Calculations on Hf₃ScN₄ [Pm3̄m] with r2SCAN yield a theoretical band gap of 0.00 eV.
With LDA (VWN), we obtain for HfSnS₂Se₂ [P3m1] ((0001) plane strained biaxially by -3.6%, remaining dimensions unchanged) a theoretical band gap of 0.00 eV.
With HSE06, we obtain for wurtzite aluminum nitride a theoretical band gap of 5.73 eV. Measurements on it find a band gap of 6.2 eV (wurtzite, 298 K).
Calculations on HfI4 [P2/c] with LDA yield a theoretical band gap of 1.91 eV.
With HSE06@PBE, we obtain for GaAlO₃ [R3m] a theoretical band gap of 3.64 eV. Experiment gives GaAlO3 (alloy, R-3c) a band gap of 6.45 eV (film, XPS energy-loss onset).
Calculations on TlLiNiF4 [I4mm] with PBEsol yield a theoretical band gap of 0.63 eV.
With PBE, we obtain for BaPbRu₂O₆ [P4₂/mcm] a theoretical band gap of 0.00 eV.
Calculations on MgAg₆Cl₈ [Fm3̄m] ((110) plane strained biaxially by +1.6%, remaining dimensions unchanged) with PBE0@PBE yield a theoretical band gap of 3.38 eV.
With LAK, we obtain for ScIn₃O₆ [Cm] a theoretical band gap of 2.35 eV.
With PBE0@PBE, we obtain for SnSi₅ [Imm2] a theoretical band gap of 1.42 eV.
With LAK, we obtain for MgZrOs2C4 [P4mm] a theoretical band gap of 0.00 eV.
With r2SCAN0, we obtain for Y₂ScInN₄ [C2/m] (uniaxial strain ε = +1.2% along [001]) a theoretical band gap of 2.92 eV.